* Sn2Si3 [Cm], +2% biaxial strain in the (001) plane, other dimensions held: SevenNet-0 (machine-learned potential) (remark: without LO-TO splitting) highest optical phonon frequency at Γ 423 1/cm
* CaMnO2 [I41/amd]: DFT (PBE) (remark: without LO-TO splitting) highest optical phonon frequency at Γ 463 1/cm
* CuPt-ordered InGaP2, at 3 gigapascals: PET-OMat-S+D3(BJ) (machine-learned potential) (remark: without LO-TO splitting) highest optical phonon frequency at Γ 373 1/cm; vs experimental value: InGaP2 (alloy, F-43m) at ambient pressure: highest zone-centre phonon 372 cm⁻¹ (infrared transmission)
* BeZnSeTe [P3m1]: DFT (PBE) (remark: without LO-TO splitting) highest optical phonon frequency at Γ 451 1/cm